{"compound": "LaYHfSe5", "space_group": "Pmc21", "method": "r2SCAN+rVV10", "atomic volume [Å³/atom]": 24.6}
{"compound": "Ga5O4Ru", "space_group": "P-42m", "method": "r²SCAN", "atomic volume [Å³/atom]": 13.8}
{"compound": "Fe2P-type Mn2P", "space_group": "P-62m", "method": "r2SCAN+rVV10", "atomic volume [Å³/atom]": 12.3, "observed": "volume = 12.26 Å³/atom (diffraction)"}
{"compound": "Sc2SeTe2", "space_group": "Fddd", "method": "r2SCAN+rVV10", "atomic volume [Å³/atom]": 27.6}
{"compound": "Br4LiSb", "space_group": "P2/m", "method": "r2SCAN+rVV10", "atomic volume [Å³/atom]": 28.9}
{"compound": "B2BaC4", "space_group": "Cmcm", "method": "r2SCAN+rVV10", "atomic volume [Å³/atom]": 13.3}
{"compound": "Ta4Zn3", "space_group": "Pnma", "system": "spin-paired calculation", "method": "r²SCAN", "atomic volume [Å³/atom]": 15.9}
{"compound": "Ba2CeO6Pt", "space_group": "Fm-3m", "method": "HSE", "atomic volume [Å³/atom]": 14.8, "observed": "volume = 14.86 Å³/atom (diffraction)"}
{"compound": "AsB2Ta4V", "space_group": "I4/mcm", "method": "r²SCAN", "atomic volume [Å³/atom]": 13.4}
{"compound": "Ni2O3", "space_group": "R-3", "method": "r2SCAN+U", "atomic volume [Å³/atom]": 9.1}
{"compound": "Al2S5SrZn", "space_group": "I4/mcm", "method": "r²SCAN", "atomic volume [Å³/atom]": 20.2}
{"compound": "CaFe2O4", "space_group": "R-3m", "method": "r²SCAN", "atomic volume [Å³/atom]": 12.3}
{"compound": "As2NiTi", "space_group": "P-3m1", "method": "r2SCAN+rVV10", "atomic volume [Å³/atom]": 15.4}
{"compound": "Mn8Si", "space_group": "R-3m", "method": "r²SCAN", "atomic volume [Å³/atom]": 13.8}
{"compound": "AuTl2", "space_group": "P4/nmm", "system": "no spin", "method": "r²SCAN", "atomic volume [Å³/atom]": 25.8, "observed": "AuTl2 (I4/mcm): volume = 24.60 Å³/atom (diffraction)"}
{"compound": "Fe2ZrO4", "space_group": "I-4", "method": "r²SCAN", "atomic volume [Å³/atom]": 10.6}
{"compound": "Sn2W3", "space_group": "P-3m1", "method": "r²SCAN", "atomic volume [Å³/atom]": 22.9}
{"compound": "BaCdO2", "space_group": "I-42d", "method": "r²SCAN", "atomic volume [Å³/atom]": 18.4, "observed": "BaCdO2 (Pnma): volume = 16.86 Å³/atom (diffraction)"}
{"compound": "In2Te5V2", "space_group": "R-3m", "method": "r2SCAN+rVV10", "atomic volume [Å³/atom]": 30.6}
{"compound": "Co3Ga3Zn", "space_group": "Pmmm", "method": "r²SCAN", "atomic volume [Å³/atom]": 12.9}
{"compound": "Si5Y3", "space_group": "P21/c", "system": "spin-paired calculation", "method": "r²SCAN", "atomic volume [Å³/atom]": 20.2}
{"compound": "BiO4Pt", "space_group": "C2/c", "method": "r2SCAN+rVV10", "atomic volume [Å³/atom]": 12.1}
{"compound": "Sr6(O2)7", "space_group": "P21/c", "method": "r²SCAN", "atomic volume [Å³/atom]": 15.1}
{"compound": "Mo2O3", "space_group": "R-3c", "method": "r2SCAN+U", "atomic volume [Å³/atom]": 11.8}